Computed values

formula; space group; case; method; remark; result; lab value
(11-20) Al2PAs surface; P3m1; d_slab = 7.9 Å; vdW-DF-C09; -; calculated E_gap 1.8 eV; -
Ti2CuS4; I4_1/amd; Zn_{Cu}, 1 of 4 replaced; PET-OMat-S (machine-learned potential); -; energy of substitution -0.3 eV; -
hexagonal GaMn3; -; -; DFT-PBE; not the ground state; "a-axis length 5.144 Å; c 4.173 Å; crystallographic density D_x 8.144 g/cm³; average nearest-neighbor distance ⟨d_NN⟩ 2.483 Å; smallest interatomic separation 2.454 Å"; "a = 5.4, c = 4.35 Å (hexagonal DO19); GaMn3 (tetragonal, I4/mmm): density 7184 kg/m³, or 7.184 g/cm³ (300 K, from X-ray cell)"
(1 1 0) ZnCdMg2O4 surface; P4mm; d_slab = 4.4 Å; HSE06@PBE; -; calculated E_gap 2.8 eV; -
FeOCl-type zirconium nitride bromide; -; two-dimensional (2D) nanosheet, 2 layers thick; DFT (LDA); -; cleaving energy 0.1 J/m^2; -
HfMoSe4; P-3m1; -; DFT (LDA); -; N(E) within ~0.4 eV of E_F 0.203 states/eV per atom; -
(11-20) Si2CGe surface; P3m1; d_slab = 6.9 Å; PBE+D3(BJ); -; ionization potential (IP) 4.5 eV; -
willemite-II silicon nitride; I-43d; -; DFT-PBE; -; cell volume per atom 10 A^3/atom; Si3N4 (P63/m): volume 10.42 Å³/atom (diffraction)
Ni3Pd2PtSi3; Amm2; neutral Va_{Pd}, cell size N_atoms = 36; DFT-PBEsol; -; N(E) within ~0.4 eV of E_F 0.264 states/eV per atom; -
Ni2FeB3; C2/m; -; DFT (LDA); -; "N(E) within ~0.4 eV of E_F 0.474 states/eV per atom; degree of spin polarisation around E_F -20.04 %; maximum local spin moment 0.803 Bohr magnetons"; -
(11-20) SnPbSSe surface; R3m; d_slab = 6.4 Å; r2SCAN+rVV10; -; E_vac − E_CBM 4.0 eV; -
B2 MgAg; Pm-3m; (110) surface, 11.6 Å film; EAM (force field); -; surface energy γ 0.6 J/m^2; -